NbW3 in P4/mmm by DFT (LDA) => elastic constant C13 193.7 GPa, elastic constant C33 509.9 GPa, elastic constant C44 118.3 GPa, Poisson's ratio (Hill average) 0.306, longitudinal speed of sound in a polycrystal 5.290 km/s, transverse speed of sound in a polycrystal 2.796 km/s
InAlAsSb in Pmm2, -3.6% biaxial strain parallel to (100) by DFT-r2SCAN => energy relative to the unstrained cell 27.83 meV/atom, mean in-plane stress, positive in tension -4.368 GPa
YScCu in I4mm by HSEsol => density of states within about 0.2 eV of the Fermi level 0.631 states/eV per atom, mean Fermi velocity 3.253 10⁵ m/s, shear modulus (Hill average) 37.06 GPa, Young's modulus (Hill average) 93.70 GPa, elastic constant C11 116.1 GPa, elastic constant C12 36.84 GPa
AlBN2 in R3m, at 10 GPa by DFT-r2SCAN => lowest optical phonon at the zone centre (negative if imaginary) 161.4 cm⁻¹, mean lattice thermal conductivity at 300 K 65.32 W/(m K), lattice thermal conductivity across the c axis at 300 K 73.81 W/(m K), mean lattice thermal conductivity at 300 K with a single isotope of each element 66.86 W/(m K)
Mg2Cu in P63/mmc by DFT-PBEsol => volume 17.2 Å³ per atom [experimental value: Mg2Cu (Fddd): volume = 18.22 Å³/atom (diffraction)]
Ga2Al4PNAs4 in Cm, [001], [010] shear strain component = +1.5% by PBEsol+D3(BJ) => calculated band gap 0.27 eV
AlIn2GaO6 in P-6m2 by DFT-r2SCAN => mean electron effective mass 0.26 electron masses
BaSrAg2Sb2 in P-3m1 by DFT-HSE06 => calculated band gap 0.49 eV
P2Se in P21/m, +1.5% biaxial strain in the (001) plane by r2SCAN+D3(BJ) => energy relative to the unstrained cell 3.866 meV/atom, mean in-plane stress, positive in tension 1.885 GPa
HfTa3Rh4 in Cm, +1.6% biaxial strain parallel to (001) by vdW-DF3-opt2 => density of states within about 0.2 eV of the Fermi level 0.822 states/eV per atom
Ti2S2SeTe in P3m1 by r2SCAN+rVV10+SOC => volume 21.8 Å³ per atom
In3Al2PSb4 in R3m, under biaxial strain of +3% in the (0001) plane, other dimensions fixed by optB88-vdW => energy relative to the unstrained cell 18.16 meV/atom, mean in-plane stress, positive in tension 2.785 GPa